According to r2SCAN+D3(BJ)-ATM, SnC [P3m1] (+1.6% biaxial strain in the (0001) plane) (remark: doubtful) has an average high-frequency dielectric constant of 9.782 and an isotropically averaged refractive index n(λ → ∞) of 3.128.
At the MS-B86bl level, CdHg$_3$SeTe$_3$ [R3m] shows a volume of 34.0 Å^3/atom.
At the MS2 level, CuIrNi2Al4 [Pmm2] shows a volume of 12.4 Å^3/atom.
At the DFT-HSE06 level, BaCa$_2$I$_4$Br$_2$ [C2] (remark: doubtful: it includes the strain energy of another functional's geometry) shows an energy of mixing ΔE$_{mix}$ (reference states: BaCa$_2$Br$_6$ and BaCa$_2$I$_6$, both in space group P-31m) of 3.188 meV atom⁻¹.
According to DFT-r2SCAN, Y$_2$Zn$_6$Ga [P-3m1] has an electronic DOS in a window of about ±0.2 eV centered on the Fermi energy of 0.529 states/eV per atom.
At the DFT-PBEsol level, V$_2$W$_3$N$_5$ [P-6m2] shows an electronic DOS in a window of about ±0.2 eV centered on the Fermi energy of 0.422 states/eV per atom, a shear modulus (VRH average) of 237.1 GPa, a VRH Young's modulus of 589.0 GPa, an elastic constant C$_{11}$ of 705.1 GPa, an elastic constant C$_{12}$ of 178.4 GPa and an elastic constant C$_{13}$ of 209.7 GPa.
According to PBEsol+SOC, KLi$_2$Bi [Pmmn] (remark: doubtful: differences from other cells or methods may come from unequal k-meshes, smearings or other settings) has a largest normal-mode wavenumber at the simulation cell's Brillouin-zone center of 365.6 cm-1.
At the BEEF-vdW level, WMo2Cr [F-43m] (-2.25% biaxial strain in the (001) plane) shows a total energy per atom referenced to zero strain of 26.66 meV atom⁻¹ and a half-trace of the in-plane stress tensor (compression negative) of -12.48 GPa.
According to DFT-r2SCAN, LiCuGa$_2$Se$_4$ [I-42m] (in the unit cell of LiCuAl$_2$Se$_4$) (remark: without LO-TO splitting) has an ω$_{max}$(Γ) of 387 cm-1.
At the PET-MAD-S 1.6 (machine-learned potential) level, VPtAl2 [P4/mmm] shows a ΔH$_f$ of -0.67 eV per atom.
At the CHGNet 0.3.0 (machine-learned potential) level, D019 WCo$_3$ shows a volume of 11.6 Å^3/atom. When it is measured, the volume is 11.69 Å³/atom (diffraction).
According to r2SCAN+rVV10, MoWTe4 [P-3m1] (2 + 2 superlattice) has a volume of 25.7 Å^3/atom.
At the DFT-PBEsol level, Ag [Fm-3m] (-2% uniaxial strain along [110]) shows an electrical resistivity at 300 K of 1.6 μΩ·cm. Experimentally, unstrained Ag (Fm-3m) has a resistivity of 1.61 μΩ cm (bulk).
At the DFT-r2SCAN level, Sr$_3$NbSn$_2$O$_9$ [P-3m1] shows a softest optical mode frequency at q = 0 (negative if unstable) of -102.3 cm-1.
At the DFT-HSE06 level, TaRhCo$_4$ [F-43m] shows an electronic DOS in a window of about ±0.2 eV centered on the Fermi energy of 0.514 states/eV per atom, a spin polarisation near the Fermi level of -41.82 % and a maximum local spin moment of 2.083 μB.
According to DFT-r2SCAN, BaGeF [R-3m] has an electronic DOS in a window of about ±0.2 eV centered on the Fermi energy of 0.085 states/eV per atom.
According to HSE06+BSE, Sr$_3$Ta$_2$O$_8$ [R-3m] (in the unit cell of Ba$_3$Ta$_2$O$_8$) has a 589 nm refractive index with excitonic contributions included of 1.914.
At the DFT-HSE06 level, Li2CuBi [Cmcm] shows a ΔH$_f$ of -0.37 eV per atom.
According to DFT-HSE06, In$_3$AlPSb$_3$ [Amm2] (in the unit cell of In$_3$AlAsSb$_3$) has a computed direct band gap of 0.320 eV.
At the DFT-r2SCAN level, SrCaHf$_2$N$_4$ [P4mm] shows a lattice parameter a of 3.985 Å, a unit cell dimension c of 8.154 Å, a ρ of 6.934 g cm⁻³, a nearest-neighbor distance averaged over all atoms of 2.134 Å, a shortest Hf–X distance (X in the first shell) of 1.990 Å and a distance from hafnium to the furthest atom in its first coordination sphere of 2.146 Å.
At the PET-OMat-S (machine-learned potential) level, NaLaSSe [R3m] shows a compression modulus of 34 GPa.
According to DFT-PBEsol, TiIr [Cmmm] has a volume of 14.6 Å^3/atom. Measurements on TiIr (P4/mmm) find a volume of 15.21 Å³/atom (diffraction).
According to DFT-r2SCAN, Nb3Au [Pm-3n] (-1.5% biaxial strain in the (111) plane) has a lattice parameter a of 5.200 Å, a ρ of 11.24 g cm⁻³, a nearest-neighbor distance averaged over all atoms of 2.674 Å, a shortest Nb–X distance (X in the first shell) of 2.601 Å, a distance from niobium to the furthest atom in its first coordination sphere of 3.261 Å and a strain along the (111) plane normal of 2.035 %. Experimentally, unstrained Nb3Au (A15, Pm-3n) has a = 5.202 Å.
According to GFN1-xTB (tight binding), Ag$_2$HgBr$_2$I$_2$ [P1] (remark: without LO-TO splitting) has an ω$_{max}$(Γ) of 160 cm-1.
According to DFT-r2SCAN, Ca$_2$HfSnO$_6$ [C2/m] (in the unit cell of Sr$_2$HfSnO$_6$) has a softest optical mode frequency at q = 0 (negative if unstable) of 61.29 cm-1, an average high-frequency dielectric constant of 3.973 and an isotropically averaged refractive index n(λ → ∞) of 1.993.
At the SevenNet-0+D3(BJ) (machine-learned potential) level, KY$_2$F$_7$ [Cmmm] (remark: without LO-TO splitting) shows an ω$_{max}$(Γ) of 519 cm-1.
At the r2SCAN+rVV10 level, Ge$_3$Sc$_2$Se$_2$Te$_4$ [R3m] shows a ΔH$_f$ of -0.68 eV per atom.
According to PET-OMat-S (machine-learned potential), barium thioaluminate [I422] has a shear modulus (VRH average) of 17.85 GPa, a VRH Young's modulus of 45.10 GPa, an elastic constant C$_{11}$ of 49.97 GPa, an elastic constant C$_{12}$ of 18.43 GPa, an elastic constant C$_{13}$ of 15.59 GPa and an elastic constant C$_{33}$ of 96.04 GPa.
At the DFT-PBEsol level, Y4Au3Li [P4/mmm] shows a ΔH$_f$ of -0.64 eV per atom.
According to PET-MAD-S 1.6 (machine-learned potential), PbTiSe$_3$ [P-1] has a ΔH$_f$ of -0.96 eV per atom.
At the DFT-HSE06 level, KLiSnS$_2$ [C2/m] (under an applied pressure of 3 GPa) shows a volume of 23.6 Å^3/atom.
According to DFT-r2SCAN, RuPdGa$_2$ [P4/mmm] has a ρ of 10.36 g cm⁻³, a nearest-neighbor distance averaged over all atoms of 2.624 Å, a lattice parameter a of 4.245 Å, a unit cell dimension c of 3.087 Å and a mean bond length between the Pd site and its 8 nearest neighbours of 2.624 Å.